compound	symmetry	system	measured	theory	remark	result
Sc4Te3S2	C2/m	-	-	r²SCAN	-	mass density 4.58 g cm⁻³; decomposition energy (negative if stable) 84 meV atom⁻¹; cohesive energy per atom 4.88 eV atom⁻¹; DOS at E_F 0.48 per eV per atom
Hg6Tl2Te	C2/c	-	-	HSE06	-	calculated band gap E_g 0.00 eV
Rb2LiGaF6	R-3m	-	-	G0W0 from r2SCAN	-	calculated G₀W₀ quasiparticle band gap 11.56 eV
LaMgCu2	P63/mmc	-	-	r²SCAN	-	shear modulus 24 GPa; E 62 GPa
Pb4CrSn11Te16	I4/mmm	-	-	r2SCAN+rVV10	-	V/N 31.8 Å³/atom
CuNb2S4	P3m1	-	-	r2SCAN+rVV10	-	E_f -1.11 eV atom⁻¹
gamma-magnesium orthogermanate	-	Ga_i	-	r2SCAN, against HSE06's band edges	-	deepest defect level measured from the nearest band edge 2.36 eV
Na3SiTe3	P21/c	-	-	r2SCAN+rVV10	-	incompressibility 21 GPa
La4CoSn8	Pmm2	(1 1 3) surface	-	r²SCAN	-	E_surf 0.79 J/m²
NaAgF4	I4/mcm	-	volume 13.50 Å³/atom (diffraction)	r2SCAN+rVV10	-	V/N 12.8 Å³/atom
Bi11MnF36	C2	-	-	r2SCAN0	-	calculated band gap E_g 5.23 eV
orthorhombic chromium(III) molybdate	-	-	-	r2SCAN+U	-	mass density 3.55 g cm⁻³; decomposition energy (negative if stable) -21 meV atom⁻¹
Lu2Ni2In	Cmmm	-	-	r²SCAN	-	magnetization M 0.00 Bohr magnetons per atom
TaTe3	Cmcm	-	-	r2SCAN+rVV10	-	E_f -0.32 eV atom⁻¹
LiSbTeO6	R3	-	-	r²SCAN	no self-trapped carrier was found	stabilization energy due to electron self-trapping 0.00 eV
CaGa4O7	C2/c	-	volume 13.36 Å³/atom (diffraction)	r2SCAN+rVV10	-	V/N 13.4 Å³/atom